Relaxed structures from a DFT study of interstitial Mn in GeSe (Pnma)

They can include metastable forms and reference structures, such as a clean host or a free molecule. Learned potentials proposed many of the starting structures, and made any amorphous part.

A periodic cell (Ge24MnSe24, charge +1, atomic moments summing to 3.8 μB), relaxed in r2SCAN+rVV10:
49
Lattice="0 -3.7969 -9.0978 0 -11.3908 0 -10.9665 0 -4.5489" pbc="T T T"
Ge -9.734 -14.259 -13.066
Se -9.301 -12.308 -11.475
Se -9.242 -8.543 -11.483
Se -9.338 -4.736 -11.41
Ge -6.761 -8.488 -10.75
Ge -6.888 -4.724 -10.752
Ge -6.85 -12.283 -10.739
Ge -1.277 -12.33 -9.621
Ge -1.343 -4.81 -9.564
Se -3.763 -12.45 -9.107
Se -7.184 -10.389 -9.086
Se -7.179 -6.618 -9.075
Se -7.207 -2.805 -9.101
Se -3.773 -8.611 -9.019
Se -3.841 -4.825 -8.988
Ge -9.666 -6.643 -8.52
Ge -9.677 -2.829 -8.494
Ge -9.67 -10.428 -8.446
Ge -4.116 -10.571 -7.446
Ge -4.154 -2.888 -7.352
Ge -4.107 -6.763 -7.281
Se -9.286 -12.34 -6.814
Se -1.524 -10.493 -6.798
Se -9.289 -8.496 -6.822
Se -9.335 -4.724 -6.835
Se -1.598 -6.678 -6.661
Se -1.667 -2.904 -6.692
Ge -6.772 -12.367 -6.317
Ge -6.767 -8.426 -6.343
Ge -6.81 -4.685 -6.262
Ge -0.794 -12.415 -5.259
Ge -0.741 -8.525 -5.19
Ge -1.35 -4.767 -4.967
Se -7.234 -10.403 -4.711
Se -7.111 -6.596 -4.595
Se -7.149 -2.81 -4.58
Se -4.064 -8.61 -4.471
Se -3.827 -4.782 -4.451
Se -4.048 -12.352 -4.43
Mn -2.426 -10.468 -4.357
Ge -9.589 -6.621 -4.122
Ge -9.635 -2.831 -4.048
Ge -5.211 -10.469 -3.089
Ge -4.193 -6.706 -2.777
Ge -4.191 -2.873 -2.757
Se -1.689 -6.715 -2.262
Se -1.68 -2.842 -2.215
Se -1.443 -10.487 -2.09
Ge -1.303 -4.784 -0.591

A periodic cell (Ge24MnSe24, atomic moments summing to 3.2 μB), relaxed in r2SCAN+rVV10:
49
Lattice="0 -3.7969 -9.0978 0 -11.3908 0 -10.9665 0 -4.5489" pbc="T T T"
Ge -9.713 -14.224 -13.069
Se -9.269 -12.316 -11.428
Se -9.158 -8.509 -11.384
Se -9.299 -4.707 -11.438
Ge -6.875 -12.277 -10.673
Ge -6.906 -4.718 -10.689
Ge -6.706 -8.483 -10.601
Ge -1.264 -8.611 -9.586
Ge -1.25 -4.843 -9.585
Ge -1.253 -12.349 -9.546
Se -3.783 -4.811 -9.163
Se -3.757 -12.453 -9.105
Se -3.751 -8.642 -9.051
Se -7.233 -2.805 -9.008
Se -7.151 -10.312 -8.902
Se -7.093 -6.64 -8.873
Ge -9.685 -10.382 -8.465
Ge -9.637 -6.621 -8.487
Ge -9.722 -2.834 -8.445
Ge -4.079 -10.572 -7.394
Ge -4.045 -6.718 -7.408
Ge -4.081 -2.965 -7.428
Se -1.515 -6.659 -6.876
Se -1.572 -2.985 -6.868
Se -9.285 -12.312 -6.804
Se -1.576 -10.528 -6.803
Se -9.366 -8.47 -6.789
Se -9.301 -4.727 -6.795
Ge -6.828 -8.347 -6.599
Ge -6.781 -12.375 -6.357
Ge -6.779 -4.674 -6.256
Ge -1.202 -12.485 -5.19
Ge -1.163 -8.532 -5.216
Ge -1.233 -4.814 -5.121
Se -7.253 -10.351 -4.821
Se -3.687 -12.616 -4.635
Se -3.652 -8.518 -4.641
Se -7.039 -6.624 -4.643
Se -7.074 -2.775 -4.563
Se -3.699 -4.859 -4.497
Ge -9.485 -6.588 -4.026
Ge -9.543 -2.861 -4.006
Mn -3.433 -10.579 -3.329
Ge -5.793 -10.448 -2.92
Ge -4.035 -6.773 -2.86
Ge -4.041 -2.971 -2.845
Se -1.573 -6.714 -2.18
Se -1.572 -2.944 -2.193
Se -1.339 -10.484 -2.101

A periodic cell (Ge24MnSe24, atomic moments summing to 3.2 μB), relaxed in r2SCAN+rVV10:
49
Lattice="0 -3.7969 -9.0978 0 -11.3908 0 -10.9665 0 -4.5489" pbc="T T T"
Se -9.273 -12.285 -11.497
Se -9.291 -8.517 -11.545
Se -9.299 -4.702 -11.468
Ge -6.809 -12.278 -10.783
Ge -6.824 -8.443 -10.767
Ge -6.86 -4.706 -10.804
Ge -1.379 -8.548 -9.594
Ge -1.31 -4.754 -9.609
Ge -1.412 -12.381 -9.524
Se -7.193 -10.386 -9.137
Se -7.366 -6.599 -9.133
Se -7.172 -2.777 -9.127
Se -3.876 -12.398 -8.991
Se -3.857 -8.568 -8.999
Se -3.786 -4.79 -9.002
Ge -9.94 -6.949 -8.736
Ge -9.678 -10.477 -8.581
Ge -9.628 -2.845 -8.488
Ge -4.126 -10.485 -7.315
Ge -4.141 -6.675 -7.325
Ge -4.093 -2.922 -7.289
Se -9.259 -12.291 -6.878
Se -9.217 -8.623 -6.867
Se -1.616 -10.442 -6.756
Se -1.644 -6.672 -6.733
Se -9.092 -4.477 -6.656
Se -1.577 -2.869 -6.731
Ge -6.739 -12.249 -6.257
Ge -6.645 -8.55 -6.304
Mn -10.379 -6.481 -6.336
Ge -6.563 -4.543 -6.211
Ge -1.246 -12.341 -5.073
Ge -1.284 -4.776 -5.052
Ge -1.359 -8.536 -5.039
Se -7.066 -10.378 -4.568
Se -6.918 -6.599 -4.615
Se -3.732 -12.377 -4.481
Se -3.885 -8.621 -4.533
Se -3.8 -4.762 -4.496
Se -6.998 -2.693 -4.498
Ge -9.536 -2.818 -4.181
Ge -9.576 -10.435 -4.077
Ge -9.37 -6.588 -4.018
Ge -4.629 -6.723 -3.03
Ge -4.163 -10.508 -2.81
Ge -4.12 -2.883 -2.798
Se -1.682 -10.438 -2.162
Se -1.634 -2.882 -2.185
Se -1.865 -6.695 -2.103

A periodic cell (Ge24MnSe24, atomic moments summing to 4.4 μB), relaxed in r2SCAN+rVV10 with forces of up to 0.15 eV/Å left:
49
Lattice="0 -3.7969 -9.0978 0 -11.3908 0 -10.9665 0 -4.5489" pbc="T T T"
Ge -9.765 -14.272 -13.103
Se -9.304 -4.702 -11.458
Se -9.419 -12.332 -11.446
Se -9.105 -8.518 -11.428
Ge -6.898 -4.67 -10.752
Ge -7.175 -12.467 -10.572
Ge -6.649 -8.473 -10.647
Ge -1.206 -12.328 -9.576
Ge -1.245 -8.594 -9.608
Ge -1.231 -4.801 -9.559
Se -3.696 -12.434 -9.083
Se -7.165 -10.475 -9.107
Se -3.722 -8.638 -9.059
Se -3.73 -4.776 -9.14
Se -7.303 -2.882 -8.905
Se -7.01 -6.739 -8.796
Ge -9.758 -10.452 -8.475
Ge -9.558 -6.669 -8.535
Ge -9.813 -2.894 -8.33
Ge -4.036 -10.547 -7.385
Ge -3.98 -6.705 -7.414
Ge -4.066 -2.933 -7.413
Se -9.346 -8.537 -6.852
Se -1.461 -6.617 -6.91
Se -9.284 -12.317 -6.767
Se -1.547 -10.519 -6.791
Se -9.309 -4.815 -6.753
Se -1.579 -2.934 -6.82
Ge -6.806 -8.389 -6.665
Ge -6.766 -12.338 -6.283
Ge -6.775 -4.693 -6.275
Ge -1.097 -8.499 -5.246
Ge -1.314 -12.437 -5.105
Ge -1.217 -4.793 -5.116
Se -7.291 -10.291 -4.76
Se -3.546 -8.46 -4.726
Se -6.98 -6.693 -4.688
Se -3.782 -12.548 -4.6
Se -7.053 -2.794 -4.554
Se -3.684 -4.838 -4.508
Ge -9.427 -6.577 -4.083
Ge -9.532 -2.86 -4.025
Mn -3.485 -10.459 -3.276
Ge -4 -6.786 -2.903
Ge -5.911 -10.283 -2.811
Ge -4.05 -2.968 -2.848
Se -1.545 -6.686 -2.212
Se -1.567 -2.904 -2.178
Se -1.344 -10.473 -2.114

A periodic cell (Ge48MnSe48, atomic moments summing to 3.2 μB), relaxed in r2SCAN+rVV10:
97
Lattice="-10.9665 0 9.0978 10.9665 0 9.0978 0 11.3908 9.0978" pbc="T T T"
Se -1.626 0.903 2.342
Ge -1.375 2.795 4.048
Se 3.818 0.955 4.556
Ge 1.315 0.945 5.112
Ge 1.355 4.742 5.1
Ge -4.142 0.914 6.36
Se 1.619 2.851 6.808
Se 1.597 6.633 6.821
Se -1.639 0.916 6.935
Se -1.631 4.703 6.892
Ge 4.143 2.855 7.356
Ge -1.333 6.633 8.542
Ge -1.373 2.81 8.649
Se 3.908 0.94 9.047
Se -7.157 0.95 9.085
Se 7.131 2.75 9.117
Se 3.87 4.751 9.07
Se -3.841 6.61 9.155
Se -3.857 2.762 9.294
Ge 1.407 1.044 9.582
Ge -9.663 0.923 9.666
Ge 1.374 4.748 9.657
Ge 1.351 8.541 9.675
Ge 6.856 0.881 10.832
Ge 6.833 4.627 10.804
Ge -4.11 8.508 10.839
Ge -4.102 4.727 10.9
Ge -4.465 0.852 10.985
Se -1.173 1.182 11.386
Se -9.376 2.822 11.352
Se 1.74 2.858 11.353
Se 1.615 6.637 11.37
Se -1.615 8.545 11.434
Se 1.632 10.43 11.374
Se -1.588 4.79 11.464
Ge -6.866 2.817 11.905
Ge 4.219 2.848 11.945
Ge -6.844 6.644 11.929
Ge 4.11 6.631 11.955
Ge 4.158 10.447 11.983
Ge -1.3 2.952 13.206
Ge -1.356 6.675 13.159
Ge -1.367 10.418 13.152
Se 3.874 0.926 13.638
Se -3.829 2.767 13.586
Se -7.105 4.744 13.621
Se 7.092 2.792 13.736
Se 3.864 4.721 13.655
Se -3.867 6.639 13.716
Se 7.086 6.584 13.698
Se -7.091 8.543 13.674
Se 3.835 8.514 13.669
Se -3.874 10.415 13.741
Ge 1.337 8.521 14.217
Ge 1.389 0.978 14.287
Ge 1.35 4.721 14.259
Ge -4.139 0.917 15.339
Ge -4.139 4.664 15.332
Ge 6.833 4.703 15.429
Ge -4.136 8.506 15.441
Ge 6.841 8.47 15.399
Se -1.619 0.873 15.881
Se -1.633 4.683 15.912
Se 1.63 6.628 15.929
Se 9.353 8.51 15.909
Se 1.608 10.434 15.916
Se -1.63 8.513 16.015
Se 1.611 2.934 16.059
Ge 4.118 10.43 16.436
Ge 4.118 2.874 16.528
Ge -6.856 6.648 16.459
Ge 4.155 6.624 16.486
Ge -6.837 10.457 16.493
Ge -1.321 2.769 17.587
Ge 9.61 10.39 17.619
Ge -1.393 6.567 17.683
Ge -1.358 10.406 17.711
Se -3.923 6.454 18.096
Se -7.114 8.536 18.177
Se 3.857 8.536 18.16
Se 7.113 10.393 18.215
Se 3.896 4.762 18.252
Se -3.888 10.36 18.37
Ge 1.371 4.716 18.738
Ge 1.349 8.424 18.665
Ge -4.221 8.254 19.866
Se -1.69 8.291 20.325
Se 1.722 10.407 20.298
Se -1.639 4.663 20.53
Se 1.617 6.641 20.463
Mn -2.542 10.607 20.844
Ge 4.251 10.418 21.109
Ge -0.219 10.716 21.967
Ge -1.386 6.599 22.197
Se -4.017 10.374 22.815
Ge 1.37 8.555 23.325
Se 1.627 10.44 25.037

A periodic cell (Ge24MnSe24, charge -1, atomic moments summing to 3.8 μB), relaxed in r2SCAN+rVV10:
49
Lattice="0 -3.7969 -9.0978 0 -11.3908 0 -10.9665 0 -4.5489" pbc="T T T"
Ge -9.804 -10.42 -13.08
Se -9.316 -12.254 -11.446
Se -9.322 -8.532 -11.402
Se -9.136 -4.677 -11.345
Ge -6.911 -12.256 -10.75
Ge -6.949 -8.545 -10.632
Ge -6.684 -4.622 -10.528
Ge -1.259 -12.424 -9.591
Ge -1.273 -8.57 -9.56
Se -3.764 -12.404 -9.15
Se -3.766 -8.653 -9.065
Se -3.746 -4.848 -9.033
Se -7.218 -10.417 -8.926
Se -7.158 -6.48 -8.867
Se -7.061 -2.853 -8.738
Ge -9.695 -6.57 -8.454
Ge -9.597 -2.805 -8.478
Ge -9.703 -10.43 -8.426
Ge -4.07 -10.568 -7.405
Ge -4.057 -6.766 -7.353
Ge -4.001 -2.916 -7.388
Se -1.552 -10.565 -6.864
Se -1.468 -2.845 -6.926
Se -9.318 -8.509 -6.786
Se -1.539 -6.725 -6.82
Se -9.418 -4.664 -6.782
Se -9.333 -12.31 -6.749
Ge -6.872 -4.566 -6.697
Ge -6.81 -8.527 -6.33
Ge -6.806 -12.271 -6.238
Ge -1.225 -8.672 -5.175
Ge -1.092 -4.719 -5.242
Ge -1.222 -12.41 -5.132
Se -7.342 -6.509 -4.812
Se -3.691 -8.801 -4.688
Se -3.551 -4.684 -4.735
Se -7.032 -2.836 -4.642
Se -3.707 -12.445 -4.523
Se -7.065 -10.343 -4.545
Ge -9.528 -10.422 -3.98
Ge -9.452 -2.778 -3.992
Mn -3.538 -6.727 -3.336
Ge -4.073 -10.54 -2.894
Ge -5.922 -6.587 -2.907
Ge -4.053 -3.005 -2.928
Se -1.597 -10.525 -2.217
Se -1.596 -2.928 -2.198
Se -1.411 -6.687 -2.133
Ge -1.278 -1.017 -0.53

A periodic cell (Ge24MnSe24, charge -1, atomic moments summing to 3.9 μB), relaxed in r2SCAN+rVV10 with forces of up to 0.12 eV/Å left:
49
Lattice="0 -3.7969 -9.0978 0 -11.3908 0 -10.9665 0 -4.5489" pbc="T T T"
Ge -9.606 -14.106 -13.005
Ge -9.72 -10.366 -12.94
Se -9.318 -8.396 -11.36
Se -9.355 -4.682 -11.393
Se -9.425 -12.216 -11.23
Ge -6.81 -4.548 -11.186
Ge -6.861 -12.2 -11.026
Ge -6.779 -8.463 -10.855
Se -3.655 -4.848 -9.642
Ge -1.375 -12.447 -9.521
Ge -1.43 -8.513 -9.496
Se -7.059 -2.811 -9.289
Se -7.078 -6.461 -9.23
Se -7.082 -10.306 -9.137
Se -3.933 -12.405 -9.044
Se -3.974 -8.566 -8.998
Ge -9.491 -10.356 -8.524
Ge -9.54 -6.606 -8.47
Ge -9.496 -2.743 -8.479
Ge -5.235 -6.786 -7.536
Ge -5.16 -2.678 -7.548
Ge -4.22 -10.499 -7.388
Mn -3.58 -4.763 -7.154
Se -8.977 -12.252 -6.867
Se -1.705 -6.593 -6.884
Se -9.151 -8.426 -6.809
Se -9.268 -4.686 -6.827
Se -1.702 -2.969 -6.783
Se -1.723 -10.476 -6.737
Ge -6.459 -12.226 -6.133
Ge -6.704 -8.487 -6.066
Ge -6.876 -4.73 -6.089
Ge -1.11 -4.821 -5.157
Ge -1.385 -12.415 -5.112
Ge -1.405 -8.451 -5.135
Se -3.82 -8.582 -4.521
Se -3.659 -4.831 -4.483
Se -7.125 -2.775 -4.499
Se -3.808 -12.438 -4.432
Se -7.195 -6.568 -4.397
Se -7.081 -10.254 -4.045
Ge -9.668 -2.749 -4.017
Ge -4.131 -6.728 -2.823
Ge -3.97 -10.553 -2.681
Ge -3.974 -2.929 -2.684
Se -1.457 -10.366 -2.358
Se -1.448 -3.041 -2.327
Se -1.677 -6.702 -2.029
Ge -1.194 -0.992 -0.768

A periodic cell (Ge24MnSe24, charge -1, atomic moments summing to 2.5 μB), relaxed in r2SCAN+rVV10 with forces of up to 0.12 eV/Å left:
49
Lattice="0 -3.7969 -9.0978 0 -11.3908 0 -10.9665 0 -4.5489" pbc="T T T"
Ge -9.786 -10.408 -13.085
Se -9.283 -12.281 -11.439
Se -9.259 -8.513 -11.427
Se -9.149 -4.682 -11.362
Ge -6.862 -12.272 -10.72
Ge -6.844 -8.486 -10.699
Ge -6.702 -4.677 -10.556
Ge -1.25 -12.429 -9.591
Ge -1.268 -8.553 -9.561
Ge -1.289 -4.827 -9.577
Se -3.783 -12.418 -9.169
Se -3.769 -8.658 -9.096
Se -7.227 -10.389 -9.014
Se -3.768 -4.836 -9.023
Se -7.155 -6.499 -8.865
Se -7.076 -2.814 -8.851
Ge -9.716 -10.421 -8.482
Ge -9.702 -6.553 -8.469
Ge -9.612 -2.799 -8.52
Ge -4.074 -10.569 -7.428
Ge -4.076 -6.772 -7.358
Ge -4.03 -2.9 -7.383
Se -1.567 -10.531 -6.857
Se -1.497 -2.869 -6.884
Se -9.325 -12.304 -6.809
Se -9.312 -8.514 -6.833
Se -1.581 -6.74 -6.787
Se -9.395 -4.629 -6.791
Ge -6.868 -4.598 -6.586
Ge -6.82 -8.525 -6.358
Ge -6.809 -12.252 -6.267
Ge -1.203 -4.734 -5.187
Ge -1.235 -12.388 -5.143
Ge -1.268 -8.641 -5.099
Se -7.339 -6.562 -4.808
Se -3.674 -4.719 -4.65
Se -7.079 -10.353 -4.572
Se -3.734 -8.789 -4.613
Se -7.052 -2.808 -4.643
Se -3.707 -12.454 -4.516
Ge -9.538 -10.431 -3.991
Ge -9.482 -2.775 -3.994
Mn -3.438 -6.762 -3.294
Ge -4.07 -10.567 -2.858
Ge -5.706 -6.603 -2.916
Ge -4.067 -2.974 -2.88
Se -1.603 -10.55 -2.184
Se -1.6 -2.912 -2.193
Se -1.332 -6.686 -2.127

A periodic cell (Ge48MnSe48, charge -1, atomic moments summing to 3.8 μB), relaxed in r2SCAN+rVV10:
97
Lattice="-10.9665 0 9.0978 10.9665 0 9.0978 0 11.3908 9.0978" pbc="T T T"
Se -1.622 0.9 2.312
Ge -1.374 2.811 4.01
Se 3.832 0.942 4.48
Ge 1.33 0.926 5.029
Ge 1.364 4.737 5.014
Ge -4.15 0.902 6.322
Se 1.627 2.838 6.725
Se 1.606 6.625 6.749
Se -1.646 0.894 6.881
Se -1.627 4.677 6.861
Ge 4.146 2.847 7.272
Ge -1.314 6.592 8.531
Ge -1.368 2.774 8.61
Se 3.917 0.937 8.965
Se 3.871 4.727 8.999
Se -7.124 0.946 9.117
Se 7.12 2.733 9.095
Se -3.811 6.552 9.166
Se -3.819 2.663 9.291
Ge 1.418 1.025 9.509
Ge -9.633 0.915 9.62
Ge 1.384 4.719 9.601
Ge 1.351 8.499 9.645
Ge 6.855 0.863 10.799
Ge 6.824 4.63 10.768
Ge -4.1 8.467 10.824
Ge -4.329 0.57 10.919
Ge -4.061 4.626 10.9
Se -9.367 2.834 11.293
Se 1.748 2.835 11.284
Se 1.629 6.589 11.334
Se 1.658 10.402 11.322
Se -1.123 1.121 11.376
Se -1.546 4.733 11.436
Se -1.599 8.525 11.412
Ge -6.853 2.816 11.83
Ge 4.215 2.812 11.921
Ge -6.874 6.666 11.877
Ge 4.191 10.432 11.918
Ge 4.12 6.562 11.954
Ge -1.327 6.637 13.12
Ge -1.347 10.419 13.123
Ge -1.259 2.89 13.188
Se 3.826 0.885 13.562
Se -3.81 2.709 13.553
Se -7.097 4.732 13.555
Se -3.84 6.591 13.636
Se 3.859 8.488 13.629
Se 7.096 2.783 13.69
Se 3.845 4.653 13.656
Se 7.078 6.577 13.694
Se -7.013 8.569 13.665
Se -3.859 10.398 13.702
Ge 1.35 0.972 14.207
Ge 1.364 8.502 14.158
Ge 1.335 4.626 14.363
Ge -4.133 4.624 15.264
Ge -4.126 0.922 15.378
Ge 6.838 4.681 15.406
Ge -4.127 8.457 15.373
Ge 6.856 8.403 15.469
Se 1.603 10.427 15.845
Se -1.602 0.852 15.881
Se -1.629 4.653 15.878
Se 1.658 6.644 15.887
Se -1.619 8.485 15.943
Se 9.37 8.478 15.915
Se 1.611 3.034 16.31
Ge -6.851 6.634 16.403
Ge 4.107 10.421 16.367
Ge 4.189 6.62 16.463
Ge -6.831 10.469 16.482
Ge 4.107 2.904 16.576
Ge -1.321 2.756 17.579
Ge -1.395 6.552 17.628
Ge 9.631 10.368 17.619
Ge -1.444 10.37 17.672
Se -3.935 6.422 18.026
Se -7.122 8.507 18.135
Se 3.862 8.537 18.096
Se -3.979 10.296 18.111
Se 7.124 10.364 18.192
Se 3.959 4.823 18.3
Ge 1.405 4.698 18.613
Ge 1.348 8.393 18.629
Ge -4.267 8.285 19.725
Se -1.791 8.332 20.245
Se 1.811 10.389 20.192
Se -1.649 4.675 20.488
Se 1.619 6.701 20.481
Ge 4.347 10.4 21.061
Mn -2.371 10.596 21.19
Ge 0.063 10.613 21.964
Ge -1.411 6.643 22.115
Se -4.061 10.327 22.924
Ge 1.466 8.62 23.328
Se 1.638 10.468 25.068

A periodic cell (Ge24MnSe24, charge -2, atomic moments summing to 4.3 μB), relaxed in r2SCAN+rVV10:
49
Lattice="0 -3.7969 -9.0978 0 -11.3908 0 -10.9665 0 -4.5489" pbc="T T T"
Se -9.076 -12.147 -11.468
Se -9.123 -8.504 -11.454
Se -9.026 -4.63 -11.438
Ge -6.675 -8.974 -11.253
Ge -6.64 -11.567 -10.87
Ge -6.573 -4.712 -10.683
Ge -1.37 -12.407 -9.564
Ge -1.388 -4.952 -9.63
Se -3.799 -12.441 -8.961
Se -3.75 -8.711 -8.871
Se -7.395 -6.336 -8.909
Se -3.842 -4.865 -8.923
Mn -6.222 -8.464 -8.776
Se -7.189 -2.661 -8.843
Se -7.492 -10.549 -8.721
Ge -9.663 -2.744 -8.513
Ge -9.929 -6.51 -8.386
Ge -10.146 -10.465 -8.242
Ge -4.021 -2.966 -7.261
Ge -3.965 -10.676 -7.117
Ge -3.941 -6.685 -7.11
Se -1.395 -6.754 -6.878
Se -1.43 -10.536 -6.824
Ge -6.946 -4.58 -6.775
Se -1.48 -2.904 -6.799
Se -9.535 -12.35 -6.652
Ge -6.931 -12.188 -6.711
Se -9.549 -8.447 -6.713
Se -9.512 -4.59 -6.746
Ge -7.063 -8.421 -6.312
Ge -1.18 -8.628 -5.162
Ge -1.205 -4.822 -5.152
Ge -1.236 -12.409 -5.06
Se -7.126 -6.494 -4.82
Se -7.122 -2.783 -4.761
Se -7.013 -10.309 -4.74
Se -3.666 -8.664 -4.661
Se -3.651 -4.888 -4.745
Se -3.677 -12.411 -4.643
Ge -9.59 -6.548 -4.084
Ge -9.404 -10.315 -4
Ge -9.498 -2.769 -3.969
Ge -4.019 -6.69 -3.085
Ge -4.148 -10.6 -3.045
Ge -5.466 -3.106 -2.953
Se -1.635 -6.727 -2.232
Se -1.976 -2.914 -2.193
Se -1.711 -10.54 -2.149
Ge -1.267 -4.68 -0.637

A periodic cell (Ge24MnSe24, charge -3), relaxed in r2SCAN+rVV10 with forces of up to 0.10 eV/Å left:
49
Lattice="0 -3.7969 -9.0978 0 -11.3908 0 -10.9665 0 -4.5489" pbc="T T T"
Ge -9.728 -10.317 -13.028
Se -9.383 -12.348 -11.517
Se -9.349 -8.458 -11.372
Ge -6.752 -4.646 -10.887
Ge -6.915 -12.193 -10.789
Ge -6.855 -8.493 -10.845
Se -9.311 -4.712 -10.84
Ge -1.325 -8.619 -9.611
Ge -1.551 -4.931 -9.594
Se -3.751 -12.4 -9.055
Se -7.189 -10.338 -9.078
Se -7.023 -6.621 -9.142
Se -7.077 -2.735 -9.149
Se -3.905 -8.638 -8.998
Se -3.993 -4.825 -9.001
Ge -9.588 -3.013 -8.873
Ge -9.543 -6.568 -8.795
Ge -9.635 -10.386 -8.468
Mn -0.141 -4.898 -7.783
Ge -4.324 -6.76 -7.353
Ge -4.105 -10.567 -7.319
Ge -4.091 -2.871 -7.341
Se -9.332 -4.744 -7.039
Se -1.534 -2.926 -6.969
Se -9.284 -12.24 -6.814
Se -1.547 -10.436 -6.834
Se -9.388 -8.476 -6.837
Se -1.699 -6.645 -6.812
Ge -6.894 -4.628 -6.207
Ge -6.829 -12.245 -6.079
Ge -6.986 -8.625 -6.079
Ge -0.51 -12.367 -5.403
Ge -1.091 -4.797 -5.27
Ge -1.172 -8.593 -5.133
Se -3.665 -12.423 -4.56
Ge -10.06 -10.905 -4.587
Se -3.733 -8.638 -4.584
Se -7.246 -6.573 -4.56
Se -3.785 -4.779 -4.602
Se -7.381 -2.772 -4.532
Se -7.386 -10.474 -4.332
Ge -10.121 -2.9 -4.263
Ge -4.169 -10.576 -2.967
Ge -4.258 -2.888 -2.992
Ge -4.091 -6.69 -2.924
Se -1.663 -6.687 -2.26
Se -1.724 -2.921 -2.183
Se -1.655 -10.584 -2.143
Ge -1.166 -8.695 -0.516

A periodic cell (Ge24MnSe24, charge -3), relaxed in r2SCAN+rVV10:
49
Lattice="0 -3.7969 -9.0978 0 -11.3908 0 -10.9665 0 -4.5489" pbc="T T T"
Ge -9.45 -14.345 -12.911
Ge -9.592 -6.623 -12.919
Se -9.133 -12.275 -11.417
Se -8.989 -8.536 -11.386
Ge -6.512 -5.356 -11.414
Se -9.017 -4.784 -11.2
Ge -6.358 -8.768 -10.967
Ge -6.666 -12.13 -10.643
Mn -5.341 -6.86 -10.091
Ge -1.173 -8.441 -9.529
Ge -1.395 -4.653 -9.53
Ge -1.27 -12.488 -9.432
Se -3.996 -4.79 -9.332
Se -7.019 -2.783 -9.157
Se -3.739 -8.574 -9.145
Se -3.829 -12.29 -9.042
Se -7.165 -10.287 -8.965
Se -7.203 -6.637 -8.606
Ge -9.482 -2.731 -8.584
Ge -9.707 -10.383 -8.476
Ge -10.346 -6.627 -8.187
Ge -4.509 -6.684 -7.665
Ge -4.738 -2.908 -7.639
Ge -4.243 -10.417 -7.37
Se -9.28 -12.274 -6.822
Se -1.702 -10.39 -6.766
Se -1.57 -6.537 -6.835
Se -9.368 -4.547 -6.822
Se -1.843 -2.818 -6.781
Se -9.444 -8.566 -6.732
Ge -6.881 -8.32 -6.698
Ge -6.902 -4.884 -6.724
Ge -6.8 -12.306 -6.304
Ge -1.245 -4.681 -5.186
Ge -1.423 -12.294 -5.134
Ge -1.392 -8.38 -5.136
Se -7.074 -6.561 -4.834
Se -7.059 -10.384 -4.663
Se -3.76 -8.492 -4.553
Se -3.684 -4.821 -4.455
Se -7.119 -2.699 -4.549
Se -3.92 -12.461 -4.416
Ge -9.457 -6.567 -4.01
Ge -5.246 -10.839 -2.91
Ge -4.061 -6.763 -2.812
Ge -3.909 -3.014 -2.8
Se -1.499 -2.822 -2.152
Se -1.679 -10.427 -2.06
Se -1.448 -6.647 -2.062

A periodic cell (Ge24MnSe24, charge +2, atomic moments summing to 4.5 μB), relaxed in r2SCAN+rVV10 with forces of up to 0.11 eV/Å left:
49
Lattice="0 -3.7969 -9.0978 0 -11.3908 0 -10.9665 0 -4.5489" pbc="T T T"
Ge -9.322 -10.398 -12.937
Se -9.287 -4.717 -11.58
Se -9.174 -8.466 -11.466
Se -9.26 -12.316 -11.449
Ge -6.793 -4.592 -10.944
Ge -6.788 -12.287 -10.758
Ge -6.687 -8.521 -10.817
Ge -1.475 -12.361 -9.677
Ge -1.497 -8.501 -9.616
Se -7.001 -6.54 -9.269
Se -7.251 -2.805 -9.166
Se -7.238 -10.391 -9.141
Se -3.782 -4.753 -9.067
Se -3.87 -12.384 -9.028
Se -3.892 -8.585 -9.015
Ge -9.45 -6.602 -8.879
Ge -9.764 -10.454 -8.629
Ge -9.773 -2.792 -8.598
Ge -4.125 -6.639 -7.382
Ge -4.128 -10.507 -7.313
Ge -4.092 -2.909 -7.349
Se -9.19 -8.442 -7.069
Se -9.158 -4.75 -7.039
Se -9.38 -12.303 -6.917
Se -1.641 -10.437 -6.777
Se -1.654 -6.678 -6.814
Se -1.61 -2.862 -6.783
Ge -6.856 -12.231 -6.416
Ge -6.671 -8.514 -6.327
Ge -6.581 -4.58 -6.328
Mn -10.602 -6.582 -6.017
Ge -1.304 -12.332 -5.113
Ge -1.403 -8.526 -5.079
Ge -1.338 -4.785 -5.119
Se -7.198 -10.378 -4.696
Se -6.972 -6.571 -4.654
Se -7.097 -2.737 -4.682
Se -3.773 -12.371 -4.551
Se -3.902 -8.631 -4.628
Se -3.862 -4.742 -4.616
Ge -9.559 -2.835 -4.162
Ge -9.678 -10.401 -4.118
Ge -4.633 -6.69 -3.114
Ge -4.183 -10.497 -2.88
Ge -4.182 -2.878 -2.902
Se -1.696 -10.429 -2.256
Se -1.97 -6.649 -2.252
Se -1.711 -2.877 -2.224
Ge -1.334 -0.936 -0.573
